Calculated properties

| compound | symmetry | method | cell volume per atom [Å³ per atom] | measured |
|---|---|---|---|---|
| Hg₃Tl₄Pb₃ | #186 | r2SCAN | 29.8 | - |
| RhSCl | #216 | r2SCAN | 21.1 | - |
| HgIn | #166 | PBEsol | 24.6 | volume = 24.12 Å³/atom (diffraction) |
| RbPCl₆ | #166 | r²SCAN+rVV10 | 25.4 | - |
| CeGeO4 | I41/amd | r²SCAN+rVV10 | 13.5 | - |
| RaGaReN₄ | #82 | r2SCAN | 18.9 | - |
| KReO₄(CO₂) | #82 | r2SCAN | 24.9 | - |
| NaCaP | #62 | PBEsol | 24.1 | - |
| Ra₄Ba | #87 | r2SCAN | 70.9 | - |
| CuIn3 | P4/mmm | r2SCAN | 21.5 | - |
| SrTiCl₆ | #148 | r²SCAN+rVV10 | 26.1 | - |
| MgCuGa₅ | #123 | r2SCAN | 17.0 | - |
| KTlSe | #11 | r2SCAN | 34.9 | - |
| CaAl₂N₂ | #194 | r2SCAN | 12.8 | - |
| NaSbF₆ | #148 | r2SCAN | 15.2 | NaSbF6 (Fm-3m): volume = 17.13 Å³/atom (diffraction) |
| L-SbOF | Pnma | r²SCAN+rVV10 | 16.1 | volume = 16.62 Å³/atom (diffraction) |